First-principles data

formula; symmetry; system; theory; result; experimental value
orthorhombic AuRa; Cmcm; start: r²SCAN; G₀W₀@r2SCAN; "G0W0 electron lifetime at 2 eV 3.3 fs; hot-electron inelastic mean free path at 2 eV calculated with G0W0 1.5 nm; quasihole lifetime at 2 eV from one-shot GW 5.8 fs; G0W0 hole inelastic mean free path at 2 eV 1.9 nm; hot-electron inelastic mean free path at 5 eV calculated with G0W0 0.7 nm"; -
monoclinic HfBiPbO4Cl; P21/c; -; r2SCAN+rVV10; magnetic moment 0.0 μB/atom; -
HfTaWB2; Amm2; -; r2SCAN; cell volume per atom 13 Å³ per atom; -
AlMoF6; R-3; temperature: 300; Boltzmann equation in r2SCAN+U+rVV10; "mean fractional linewidth ⟨Γ/ω⟩ at T = 300 K from the r2SCAN+U phonon Boltzmann equation 1.62 %; κC/(κP + κC) at T = 300 K (r2SCAN+U phonon BTE) 2.45 %"; -
tetragonal Ag4SO4; I-42m; -; r2SCAN; magnetic moment 0.0 μB/atom; -
rhombohedral calcium metagermanate; R-3; -; HSE06; calculated electronic band gap 5.8 eV; -
MgAl2O4; I-42d; -; r2SCAN; E_form -3.0 eV per atom; MgAl2O4 (spinel, Fd-3m): formation enthalpy = -2299.3 kJ/mol, or -3.4044 eV/atom (298 K)
monoclinic ordered K0.5Na0.25Li0.25Si; P21/c; temperature: 300; Boltzmann equation in PET-MAD, on a structure that the potential relaxed and DFT didn't; "mean lattice thermal conductivity κL at 300 K (BTE, machine learning potential) 0.76 W/mK; κL along the highest-κL direction (BTE, MLIP, 300 K) 0.82 W/mK; phonon thermal conductivity κph in the direction where it is lowest, from the Boltzmann equation with an ML potential at 300 K 0.65 W/mK; anisotropy factor κ_lat(max)/κ_lat(min) at T = 300 K from the BTE with MLIP force constants 1.26; κL,avg (300 K, isotopically pure, BTE, MLIP) 0.76 W/mK; average phonon linewidth-to-frequency ratio at 300 K from the Boltzmann transport equation with a machine-learned interatomic potential 3.50 %"; -
cubic BeZn3Se4; P-43m; -; r2SCAN; E_form -0.9 eV per atom; -
monoclinic MgLiNa2B6C6; Cm; -; linear response in r2SCAN; λe-ph 0.89; -
cubic tin diselenide; Fd-3m; temperature: 300; Boltzmann equation in PET-MAD, on a structure that the potential relaxed and DFT didn't; "wave-like tunneling fraction of κL at 300 K from the Boltzmann transport equation with a machine learning potential 7.00 %; τ_4ph⁻¹/τ_tot⁻¹ for heat-carrying phonons at T = 300 K (machine-learned potential, Boltzmann equation) 4.0 %; Λ50 at 300 K (phonon BTE, MLIP) 54.8 nm; lattice contribution to the a-axis thermal conductivity at 300 K (MLFF + BTE) 3.59 W/mK; MLIP-based phonon thermal conductivity in the b direction at 300 K from Boltzmann transport theory 3.59 W/mK; lattice contribution to the c-axis thermal conductivity at 300 K from Boltzmann transport theory with a machine learning potential (MLP) 3.59 W/mK"; SnSe2 (P-3m1): thermal conductivity = 6.9 W/(m K) (single crystal, in the basal plane, 300 K, laser flash), thermal conductivity = 0.9 W/(m K) (single crystal, along c, 300 K, laser flash)
InAl3Te6; Pm; gap: HSE06, wavelength: 589, thickness: 500; r2SCAN; calculated Kane parameter Ep for the transition across the lowest direct bandgap 0.07 eV; -
monoclinic Pd4BiLa3O10; Pm; -; r2SCAN; E_form -2.1 eV per atom; -
U4MoCr; P6/mmm; -; LDA; magnetic moment 0.0 μB/atom; -
KNaPtO2; P21/m; -; r2SCAN; E_form -1.2 eV per atom; -
LaCuO3; Ibca; (012) surface; r2SCAN+U; ionization potential 5.1 eV; -